First-principles data

Formula & Symmetry & Case & experimental value & Theory & Remark & Result \\
\hline
wurtzite gallium arsenide & - & (0001) biaxial strain, ε = +3% & unstrained GaAs (F-43m): density 5.3169 g/cm³ (single crystal, 298 K); unstrained GaAs (P63mc): a = 3.989, c = 6.564 Å (powder) & DFT-PBE & - & lattice constant a 4.173 Å; lattice constant c 6.616 Å; density 4.815 g/cm³; mean distance to the nearest neighbour 2.507 Å; shortest distance from Ga to its first shell of neighbours 2.507 Å; longest distance from Ga to its first shell of neighbours 2.539 Å \\
A15 GaMo$_{3}$ & Pm$\bar{3}$n & pressure: 4.5 GPa & - & DFT (LDA) & - & density of states within about 0.2 eV of the Fermi level 0.428 states/eV per atom \\
Sn$_{3}$HfO$_{8}$ & C2/m & (001) biaxial strain, ε = +0.8% & - & HSE06@PBE & - & computed smallest direct gap 3.630 eV \\
In$_2$GaAlP$_2$As$_2$ & Pm, no. 6 & Pm-type order, 62% pairs of dissimilar atoms & - & PBE+D3(BJ) & - & computed band gap 0.5 eV \\
ReSnSe$_{4}$ & P3m1 & - & - & rev-vdW-DF2 & - & density of states within about 0.2 eV of the Fermi level 0.500 states/eV per atom; spin polarisation near the Fermi level 53.40 %; largest spin moment on one atom 0.836 μB \\
Na$_{3}$TaS$_{4}$ (sodium tetrathiotantalate) & I$\bar{4}$3m & - & - & PET-OMat-S (machine-learned potential) & without LO-TO splitting & highest zone-center phonon frequency 424 cm-1 \\
Ga2Te5 & I4/m & - & - & r2SCAN+D4 & - & lowest optical phonon at the zone centre (negative if imaginary) 66.67 cm⁻¹ \\
NiCoMn$_{2}$ & Pmmm & (010) biaxial strain, ε = +2.4% & - & DFT-PBE & - & volume 11 Å³/atom \\
Nb$_{3}$Sn (niobium-tin) & Pm$\bar{3}$m & - & - & DFT-PBEsol & doubtful & mean Fermi velocity 3.106 10⁵ m/s \\
V$_{3}$NbO$_{8}$ & P2/m & - & - & DFT-PBEsol & - & density of states within about 0.4 eV of the Fermi level 0.493 states/eV per atom; spin polarisation near the Fermi level 85.24 %; largest spin moment on one atom 1.367 μB \\
tetragonal molybdenum monoboride & - & (110) biaxial strain, ε = -1.2% & unstrained MoB (I41/amd): volume 10.23 Å³/atom (diffraction) & DFT (LDA) & - & volume 10 Å³/atom \\
In$_{7}$V$_{4}$Er$_{4}$ & I4/mmm & - & - & DFT-PBE & - & volume 23 Å³/atom \\
MnCaS$_{2}$ & I4$_{1}$/amd & - & - & DFT-PBE & - & mean electron effective mass 0.67 m_e \\
CoMnAs$_{4}$ & P2/m & (001) biaxial strain, ε = -1% & - & SevenNet-0 (machine-learned potential) & - & volume 16 Å³/atom \\
ScBO$_{3}$ (scandium borate) & Pmmn & - & - & MACE-MPA-0 (machine-learned potential) & - & lowest optical phonon at the zone centre (negative if imaginary) 128.7 cm⁻¹ \\
ZrHfN$_{2}$ & P3m1 & - & - & DFT-PBE & doubtful: it includes the strain energy of another functional's geometry & energy relative to the P-3m1 order -4.300 meV/atom \\
trigonal tellurium & P3$_{1}$21 & biaxially strained by +1.5% in the (0001) plane, cell otherwise fixed & unstrained Te (hexagonal (trigonal) tellurium, P3121): highest zone-centre phonon 141.1 cm⁻¹ (Raman) & PBEsol+D3 & without LO-TO splitting & highest zone-center phonon frequency 129 cm-1 \\
tetragonal bismuth oxyiodide & P4/nmm & (001) biaxial strain, ε = +1.6% & unstrained BiOI (PbFCl type, P4/nmm): a = 3.99, c = 9.14 Å; unstrained BiOI (tetragonal, P4/nmm): density 7.92 g/cm³ (298 K) & PBE+D3(BJ) & - & lattice constant a 4.065 Å; lattice constant c 8.952 Å; density 7.899 g/cm³; mean distance to the nearest neighbour 2.708 Å; shortest distance from I to its first shell of neighbours 3.389 Å; longest distance from I to its first shell of neighbours 4.224 Å \\
Al$_{2}$InScN$_{4}$ & P2/m & - & - & PET-OMAD-S (machine-learned potential) & - & lowest optical phonon at the zone centre (negative if imaginary) 150.4 cm⁻¹ \\
Si$_{3}$H & - & 2D sheet, both in-plane lattice constants changed by +1% & - & DFT-HSE06 & - & ionization energy 5.1 eV \\
CrCuBa$_{2}$F$_{8}$ & Fmmm & - & - & DFT-PBE & doubtful & density of states within about 0.4 eV of the Fermi level 0.389 states/eV per atom; spin polarisation near the Fermi level 43.35 % \\
Th2SbO2I & P4mm & - & - & DFT-PBEsol & - & formation energy -2.5 eV/atom \\
In2GaAlO4 & P-3m1 & - & - & DFT-PBE & - & lowest optical phonon at the zone centre (negative if imaginary) 42.55 cm⁻¹ \\
ZrSeTe & - & 2D sheet & - & DFT-PBE & - & lattice constant a 3.880 Å; mean distance to the nearest neighbour 2.767 Å; height between the outermost atoms 3.368 Å; shortest distance from Zr to its first shell of neighbours 2.686 Å; longest distance from Zr to its first shell of neighbours 2.928 Å \\
NiCo$_{2}$RuSi$_{8}$ & R3m & (10$\bar{1}$0) biaxial strain, ε = +1% & - & DFT-PBE & - & density of states within about 0.4 eV of the Fermi level 0.328 states/eV per atom; energy relative to the unstrained cell 1.884 meV/atom; mean in-plane stress, positive in tension 2.306 GPa \\
half-Heusler PdScSb & - & - & band gap 0.23 eV & HSEsol & - & computed band gap 0.5 eV \\
rock-salt germanium telluride & - & - & GeTe (R3m): optical gap 0.8 eV (crystalline, approximate absorption edge, probably Burstein-shifted above the true gap) & DFT-PBEsol & doubtful: the gap is so narrow that the bands may be crossed or inverted & computed band gap 0.1 eV \\
Mn2AuZn & P4/mmm & -1% uniaxial strain along [110] & - & DFT-PBEsol & - & lattice constant a 3.146 Å; lattice constant c 5.758 Å; density 10.85 g/cm³; mean distance to the nearest neighbour 2.621 Å; shortest distance from Mn to its first shell of neighbours 2.595 Å; longest distance from Mn to its first shell of neighbours 3.146 Å \\
Cd$_{4}$MgS$_{4}$Se & R3m & - & - & DFT-PBEsol & - & formation energy -0.8 eV/atom \\
AsBrSn$_{2}$ & Amm2 & - & - & DFT-PBE & doubtful & density of states within about 0.2 eV of the Fermi level 0.118 states/eV per atom \\
SiGe$_{3}$O$_{8}$ & C2 & under uniaxial strain of +2% in the [010] direction & - & DFT-PBE & - & hole mass (harmonic mean over directions) 2.679 m_e \\
ZnCoMg$_{2}$O$_{4}$ & P4mm & - & - & DFT-PBEsol & not the ground state & density of states within about 0.2 eV of the Fermi level 0.510 states/eV per atom; spin polarisation near the Fermi level -87.43 %; largest spin moment on one atom 2.502 μB \\